According to SOGGA, AlFeTa3V7 (P3m1, trigonal) has a cell volume per atom of 14 A^3/atom. According to r2SCAN+SOC, H2Mg3Pb (Cmcm, orthorhombic) has a formation energy per atom of -0.2 eV per atom. According to PBEsol, HfNb3In2 (P1) has an electronic DOS in a window of about ±0.4 eV centered on the Fermi energy of 0.772 states/eV per atom. At the r²SCAN level, Cd3O8Pb5 (Cm, monoclinic) shows a cell volume per atom of 18 A^3/atom. According to LDA, ψ-Au3In2 (remark: doubtful: it includes the strain energy of another functional's geometry) has a formation energy per atom of -0.2 eV per atom. According to PBEsol, BiCa4ClSe2 (I4/mmm, tetragonal) has a VRH shear modulus G of 26.87 GPa, a polycrystalline Young's modulus (Hill) of 66.51 GPa, a second-order elastic constant C11 of 99.98 GPa, a second-order elastic constant C12 of 15.16 GPa and a second-order elastic constant C13 of 16.08 GPa. According to HSE06, ordered SnCd0.5Hg0.5S2 (P2/m, monoclinic) (remark: doubtful: it includes the strain energy of another functional's geometry) has a formation energy per atom of -0.2 eV per atom. According to GLLB-SC, F6PtSr (Fm-3m, cubic) (remark: doubtful) has a hole eff. mass (directional harmonic avg.) of 5.491 m_e. According to r²SCAN, B8 BaO (-3% biaxial strain in the (10-10) plane) has a calculated direct gap E_g,dir of 2.814 eV. In experiments on unstrained BaO (NaCl type, Fm-3m), the smallest direct gap is 3.98 eV (single crystal, 2 K, direct gap at X point). According to r2SCAN+rVV10, C10H7F2N3O (P-1, triclinic) (at 2 GPa) has a cell volume per atom of 9 A^3/atom. In the lab, C10H7F2N3O (P-1) at ambient pressure shows a volume of 10.66 Å³/atom (294 K, diffraction). According to PET-OMat-S (machine-learned potential), HfO4Ta (P-421m, tetragonal) has a cell volume per atom of 12 A^3/atom. At the TASK level, BaCaHN (P63mc, hexagonal) shows an average electron effective mass of 2.75 m_e. At the SevenNet-l3i5 (machine-learned potential) level, V6CuTeSe (P-6) (remark: doubtful: it relaxed to a cell whose proportions differ from the given one's by over 8%) shows a formation energy per atom of -0.1 eV per atom. At the MACE-MPA-0 (machine-learned potential) level, Ag2PbSe2SiTe2 (C2, monoclinic) shows a formation energy per atom of -0.2 eV per atom. At the PET-OMat-S (machine-learned potential) level, ordered NiGe0.5Si0.5 (P4/nmm, tetragonal) shows a bulk elastic modulus of 151 GPa. At the r²SCAN level, Al5CoIr4 (P4/mmm, tetragonal) (-1.2% biaxial strain in the (001) plane) (remark: doubtful: two programs disagree under PBEsol) shows a largest local spin magnetic moment μ_spin of 0.891 μB.